Calculated properties

| Compound | Space group | Case | Functional | Remark | Result | measured |
|---|---|---|---|---|---|---|
| fluorite-type platinum dialuminide | Fm-3m | (1 1 1) face, t_film = 10.2 Å | GGA-PBE | - | mean density of states in a window of roughly ±0.2 eV centred on E_F 0.420 states/eV per atom | - |
| trigonal TiSTe | P3m1 | two-dimensional crystal, 3 monolayers | rVV10 | doubtful | mean density of states in a window of roughly ±0.2 eV centred on E_F 0.396 states/eV per atom | - |
| trigonal TiHf2C3 | P-3m1 | (10-10) face, t_film = 5.5 Å | GGA-PBEsol | - | mean density of states in a window of roughly ±0.2 eV centred on E_F 0.534 states/eV per atom | - |
| orthorhombic WGeSi | Cmmm | - | vdW-DF2 | - | mean density of states in a window of roughly ±0.2 eV centred on E_F 0.209 states/eV per atom | - |
| orthorhombic MoW2Nb | Imm2 | (0 1 0) face, t_film = 6.8 Å | GGA-PBEsol | - | mean density of states in a window of roughly ±0.2 eV centred on E_F 0.998 states/eV per atom | - |
| WSi2 | - | (0001) film, about 9 Å thick, with Cu for the outermost Si | GGA-PBE | - | mean density of states in a window of roughly ±0.2 eV centred on E_F 0.711 states/eV per atom | - |
| cubic palladium diselenide (PdSe2) | Pa-3 | (0 0 1) face, t_film = 12.5 Å | LDA | - | mean density of states in a window of roughly ±0.2 eV centred on E_F 0.471 states/eV per atom | - |
| TiHfSi2 | - | thin (010)-oriented layer, film thickness ~10 Å, plane indexed on the ordered lattice | GGA-PBEsol | - | mean density of states in a window of roughly ±0.2 eV centred on E_F 0.698 states/eV per atom | - |
| AgInSn | P3m1 | - | LDA | - | mean density of states in a window of roughly ±0.2 eV centred on E_F 0.391 states/eV per atom; average Fermi velocity 10.26 10⁵ m/s | - |
| orthorhombic WV | Cmmm | (0 1 0) face, t_film = 6.6 Å | GGA-PBEsol | - | mean density of states in a window of roughly ±0.2 eV centred on E_F 1.129 states/eV per atom | - |
| hexagonal Sn3Sc | P63/mmc | - | LDA | - | mean density of states in a window of roughly ±0.2 eV centred on E_F 0.599 states/eV per atom | - |
| CuS2 | Pa-3 | (001) surface, 11.5 Å film | r²SCAN+D3(BJ) | - | mean density of states in a window of roughly ±0.2 eV centred on E_F 0.427 states/eV per atom | - |
| tetragonal WHfO4 | P4/mmm | (1 0 1) face, t_film = 5.7 Å | GGA-PBEsol | - | mean density of states in a window of roughly ±0.2 eV centred on E_F 0.640 states/eV per atom | - |
| tetragonal ZnCuNiTi | P4mm | (1 1 0) face, t_film = 6.5 Å | GGA-PBEsol | - | mean density of states in a window of roughly ±0.2 eV centred on E_F 0.754 states/eV per atom | - |
| B1 gadolinium mononitride | - | - | LDA | - | mean density of states in a window of roughly ±0.2 eV centred on E_F 0.072 states/eV per atom; DOS spin polarization near E_F 50.79 %; maximum site-projected spin moment 6.805 μB | GdN (Fm-3m): ordered moment 7 μB (film, 79.4 nm, for Gd, SQUID saturation magnetisation) |
| pyrite cobalt disulfide | - | (0 0 1) face, t_film = 10.8 Å | r²SCAN | - | mean density of states in a window of roughly ±0.2 eV centred on E_F 0.273 states/eV per atom; DOS spin polarization near E_F 99.83 %; maximum site-projected spin moment 1.008 μB | - |
| orthorhombic ruthenium diboride | - | (1 0 0) face, t_film = 5.7 Å | LDA | - | mean density of states in a window of roughly ±0.2 eV centred on E_F 0.372 states/eV per atom | - |
| monoclinic MoW6 | C2/m | (1 1 0) face, t_film = 8.6 Å | GGA-PBEsol | - | mean density of states in a window of roughly ±0.2 eV centred on E_F 0.783 states/eV per atom | - |
| WC-type chromium monocarbide | - | (11-20) face, t_film = 8.0 Å | GGA-PBEsol | doubtful | mean density of states in a window of roughly ±0.2 eV centred on E_F 0.652 states/eV per atom | - |
| orthorhombic CoFeAs2 | Pmn21 | (1 0 0) face, t_film = 8.5 Å | GGA-PBEsol | doubtful | mean density of states in a window of roughly ±0.2 eV centred on E_F 1.087 states/eV per atom | - |
| VPtNi | Imm2 | - | GGA-PBEsol | - | mean density of states in a window of roughly ±0.2 eV centred on E_F 0.836 states/eV per atom; average Fermi velocity 3.468 10⁵ m/s | - |
| FeSe | P4/nmm | sheet, 1 layer | LDA | doubtful | mean density of states in a window of roughly ±0.2 eV centred on E_F 0.718 states/eV per atom | - |
| tetragonal NiLaBN | P4/nmm | (1 0 0) face, t_film = 7.5 Å | GGA-PBE | - | mean density of states in a window of roughly ±0.2 eV centred on E_F 0.528 states/eV per atom | - |
| TiGaSb | Fdd2 | - | GGA-PBEsol | - | mean density of states in a window of roughly ±0.2 eV centred on E_F 0.385 states/eV per atom | - |